MACE-MPA-0 (machine-learned potential) gives LaAgO<sub>3</sub> in P6<sub>3</sub>cm (remark: doubtful) an average volume per atom of 15.9 Å³ per atom.

DFT (PBEsol) predicts that Ru<sub>5</sub>Ir in P-6m2 has an average volume per atom of 13.4 Å³ per atom.

r2SCAN meta-GGA predicts that ordered RuGe<sub>0.5</sub>Si<sub>0.5</sub> in P4/mmm ((110) plane strained biaxially by +2%) has an average volume per atom of 13.3 Å³ per atom.

DFT (PBEsol) gives hexagonal La2O3 in P-3m1 (+1.5% biaxial strain in the (10-10) plane) an average volume per atom of 16.2 Å³ per atom. As measured, unstrained La2O3 (Ia-3) has a volume of 18.62 Å³/atom (diffraction).

CHGNet 0.3.0 (machine-learned potential) gives ZrO2 in P42/nmc an average volume per atom of 11.7 Å³ per atom. Measurements on ZrO2 (P42/nmc) find a volume of 11.16 Å³/atom (diffraction).

PET-OMat-S (machine-learned potential) predicts that AgCd in Pm-3m has an average volume per atom of 19.5 Å³ per atom. As measured, it has a volume of 18.46 Å³/atom (diffraction).

DFT (PBE) gives InGa<sub>2</sub>SbAs<sub>2</sub> in P3m1 an average volume per atom of 27.8 Å³ per atom.

PET-OMat-S+D3(BJ) (machine-learned potential) predicts that vacancy-ordered double perovskite cesium hexachlorohafnate has an average volume per atom of 31.4 Å³ per atom.

PET-OMat-S (machine-learned potential) gives In2PSb in R3m (at 3 GPa) an average volume per atom of 29.5 Å³ per atom.

DFT (PBE) predicts that SrRuO<sub>3</sub> (SRO) in I4/mcm has an average volume per atom of 12.4 Å³ per atom. In the lab, SrRuO3 (Pnma) shows a volume of 12.08 Å³/atom (diffraction).

PET-OMat-S (machine-learned potential) gives cubic double perovskite Sr<sub>2</sub>CrWO<sub>6</sub> an average volume per atom of 12.8 Å³ per atom.

SCAN predicts that Hf4Pt3NiGe4 in R3m has an average volume per atom of 18.1 Å³ per atom.

PBE+D3(BJ) gives ordered InSe<sub>0.75</sub>S<sub>0.25</sub> in P3m1 an average volume per atom of 28.7 Å³ per atom.

optB88-vdW predicts that cubic STO in Pm-3m has an average volume per atom of 12.2 Å³ per atom. Measurements on it find a volume of 11.85 Å³/atom (diffraction).

DFT (PBEsol) gives Hf2ZrSiO8 in Cmmm an average volume per atom of 11.2 Å³ per atom.

r2SCAN meta-GGA gives cubic magnesium stannide an average volume per atom of 25.6 Å³ per atom. Measurements on Mg2Sn (Fm-3m) find a volume of 25.80 Å³/atom (diffraction).

r2SCAN meta-GGA gives B2 cobalt aluminide in Pm-3m an average volume per atom of 11.3 Å³ per atom.

DFT (PBEsol) predicts that Na<sub>6</sub>Te<sub>2</sub>O<sub>8</sub>FCl in Fm-3m has an average volume per atom of 17.2 Å³ per atom.

DFT (PBEsol) predicts that orthorhombic perovskite BTO (uniaxial strain ε = +1% along [010]) has an average volume per atom of 12.9 Å³ per atom. As measured, unstrained BaTiO3 (Amm2) has a volume of 12.85 Å³/atom (diffraction).

PBE+D3(BJ) gives SbTaSe<sub>4</sub> in P-6m2 ((0001) plane strained biaxially by -2%) an average volume per atom of 22.6 Å³ per atom.

SevenNet-l3i5 (machine-learned potential) predicts that Ga<sub>2</sub>InBAs<sub>4</sub> in Pm ((001) plane strained biaxially by +3.6%) has an average volume per atom of 23.3 Å³ per atom.

DFT (PBE) gives AuLaTe<sub>2</sub> in R-3m an average volume per atom of 31.0 Å³ per atom.

DFT-LDA gives L10 NiCu in P4/mmm (-0.5% uniaxial strain along [110]) an average volume per atom of 10.4 Å³ per atom.

DFT (PBEsol) predicts that half-Heusler NiMnSb in F-43m has an average volume per atom of 16.4 Å³ per atom. In the lab, it shows a volume of 17.16 Å³/atom (diffraction).